DFT results

DFT (PBEsol) gives K$_2$AlGaSe$_4$ (I$\bar{4}$) a total (electronic + ionic) dielectric constant of 10. DFT (PBEsol) gives Fe$_2$Ni$_3$Au (P4/mmm) (in the unit cell of Fe$_2$Ni$_3$Cu) a mean nearest-neighbor separation of 2.409 Å and a mean bond length between the Au site and its 12 nearest neighbours of 2.585 Å. DFT (PBEsol) gives NaScCuAgCl$_6$ (R3) an incompressibility of 31 GPa. DFT (PBEsol) predicts that delafossite CuGaO$_2$ (R$\bar{3}$m) (+1.6% [0001] uniaxial strain, lateral dimensions fixed) has a calculated energy gap of 0.8 eV. Experimentally, unstrained CuGaO2 (R-3m) has a band gap of 2.55 eV (powder, optical absorption).